| Crystal | Space group | System | Theory | Remark | Result | experiment |
|---|---|---|---|---|---|---|
| indium palladium antimonide InPd4Sb3 | - | (010)-oriented slab, thickness: approx. 11 Å, indexing: ordered cell, substitution: Bi for outermost Sb | PBEsol | - | average nearest-neighbor distance ⟨dNN⟩ 2.678 angstrom; vertical height h between the lowest and highest atoms 11.40 angstrom; distance from a substituted site to the nearest host atom in the film 2.692 angstrom | - |
| Ca2AuN | Cmcm | - | r2SCAN+D3(BJ) | - | calculated occupied-unoccupied gap 0.000 eV | - |
| orthorhombic intermetallic PdNiCuSn | Pmmm | Ag_Pd, dopant: Ag, 25% | LDA | - | DOS within ~0.4 eV of EF 0.466 states/eV per atom | - |
| tetragonal scandium iron arsenide ScFe4As2 | P4_2/mnm | - | PET-OMat-S (machine-learned potential) | without LO-TO splitting | ω_max(Γ) 336 cm^-1 | - |
| orthorhombic caesium chromium triiodide | Pbcn | Cl_I (site 1 of 2), site fraction 1/24 | r2SCAN | - | total spin moment ms of the cell 32 μ_B; highest spin moment of any atom 3.838 μ_B | - |
| La2Cu2O5 | Pbam | As substituting for Cu, 1 in 8 | HSE06 | doubtful: the cells may differ in a second way, such as a distortion that only some of them made, so their differences needn't come from the stated change | substitution energy -1.96 eV | - |
| monoclinic sodium nickel platinum selenide Na4NiPtSe4 | Cm | - | LDA | - | enthalpy of formation -0.74 eV per atom | - |
| monoclinic Rb2WClI3Br2 | Cm | - | r2SCAN | - | mass density 4.693 g/cc; average nearest-neighbor distance ⟨dNN⟩ 2.799 angstrom; cell parameter a 10.11 angstrom; length of lattice vector b 11.47 angstrom; cell length c 7.571 angstrom; angle between the a and c axes of the conventional cell 131.4 degrees | - |
| orthorhombic intermetallic LaAu | Pnma | (001) facet, 8.9 Å thin film | PBEsol | - | calculated bandgap 0.00 eV | - |
| Sc2InN3 | P2/m | Hg substituting for In, 1 in 4 | MN15 | - | calculated largest gap near EF 0.789 eV; calculated occupied-unoccupied gap 0.000 eV; total spin moment ms of the cell 1 μ_B; highest spin moment of any atom 0.242 μ_B | - |
| monoclinic hafnium zinc nitride Hf4ZnN2 | P2_1/m | neutral V_Hf (3-fold site), 28-atom supercell, elemental reference states | HSE06 | doubtful: it includes the strain energy of another functional's geometry | formation energy 2.84 eV | - |
| M-gadolinium orthoniobate | - | - | r2SCAN0 | - | calculated largest gap near EF 6.106 eV; calculated occupied-unoccupied gap 6.106 eV; highest spin moment of any atom 6.807 μ_B | optical gap 4.93 eV (from a fit that allows for excitons, at an unstated temperature, by diffuse reflectance, on a powder) |
| LaRh2GaGe | I4mm | neutral Ge-on-Rh antisite, 25-atom cell | r2SCAN | - | DOS within ~0.4 eV of EF 0.534 states/eV per atom | - |
| rhombohedral B4PAsSb2 | R3m | - | PBEsol | - | orientationally averaged effective hole mass (harmonic average) 0.236 mₑ; Hill-averaged shear modulus GH 104.9 GPa; Hill-averaged Young's modulus 245.3 GPa; C11 269.7 GPa; C12 53.33 GPa | - |
| tetragonal vanadium molybdenum boride VMo2B2 | P4/mbm | - | HSE06 | - | calculated bandgap 0.00 eV | - |
| monoclinic intermetallic Zr6NbRh5 | C2/m | Sc_Zr (next to 2 Nb and 6 Rh), site fraction 1/12 | PBEsol | - | DOS within ~0.4 eV of EF 0.734 states/eV per atom | - |
| orthorhombic intermetallic MgHf2In3 | Cmmm | (100) facet, 8.3 Å thin film | PBEsol | - | γ_surf 1.53 J/m^2 | - |
| rhombohedral manganese palladium telluride MnPdTe2 | R3m | nanosheet, number of layers: 1 | LDA | doubtful | vacuum work function 4.98 eV | - |
| InAl7N8 | Cm | neutral Al vacancy (site 3 of 5), 32-atom cell, from the pure elements | SevenNet-l3i5 (machine-learned potential) | - | formation energy 8.95 eV | - |
| cubic Lu4Se3S | Pm-3m | neutral S_Se, 32-atom supercell, elemental reference states | r2SCAN+D4 | - | formation energy -0.88 eV | - |
| tetragonal intermetallic Y2HfGa2 | P4/mbm | (100) facet, 14.5 Å thin film | v2-sregTM | - | DOS within ~0.2 eV of EF 1.099 states/eV per atom | - |
| monoclinic InGa2AsSb2 | Pm | neutral V_As (next to 4 Ga), 24-atom supercell, elemental reference states | PBEsol | - | formation energy 2.49 eV | - |
| Bi4Ta2O11 | P-1 | Zn substituting for Bi (site 3 of 4), 1 in 8 | PBEsol | - | total spin moment ms of the cell 1 μ_B; highest spin moment of any atom 0.141 μ_B | - |
| tetragonal intermetallic Mn3Ni2 | P4/mmm | (101) facet, 10.8 Å thin film | AM05 | - | DOS within ~0.2 eV of EF 0.970 states/eV per atom; spin polarization near the Fermi level -41.41 %; highest spin moment of any atom 4.250 μ_B | - |
| tetragonal intermetallic Mg6CuZn | I4/mmm | (100) facet, 8.8 Å thin film | r2SCAN | - | γ_surf 0.84 J/m^2 | - |
| hexagonal intermetallic ScAuGa | P-6m2 | - | r2SCAN+SOC | - | DOS within ~0.4 eV of EF 0.439 states/eV per atom | - |
| orthorhombic Sr2AgGeSi2 | Fmmm | Ga_Si, site fraction 1/8 | rSCAN | - | DOS within ~0.4 eV of EF 0.247 states/eV per atom | - |
| TiMo7 | P4/mmm | Nb substituting for Mo (site 2 of 4), 1 in 28 | PBEsol | - | substitution energy -0.06 eV | - |
| ErSnGe | Cmcm | (001) surface, 4.0 Å film | r2SCAN | - | vacuum work function 3.65 eV | - |
| hexagonal intermetallic YCuPb | P6_3mc | (10-10) facet, 7.9 Å thin film | r2SCAN | - | average nearest-neighbor distance ⟨dNN⟩ 2.777 angstrom; film thickness t from the outermost nuclear positions 6.955 angstrom; shortest nearest-neighbor distance 2.679 angstrom | - |
| hexagonal strontium platinum gallium germanide Sr3PtGa3Ge2 | P-62m | (10-10) facet, 6.2 Å thin film | r2SCAN | - | DOS within ~0.2 eV of EF 0.861 states/eV per atom | - |
| wurtz-stannite Ag2CdSiS4 | - | Sb_Si, site fraction 1/4 | HSE06 | - | substitution energy 2.77 eV | - |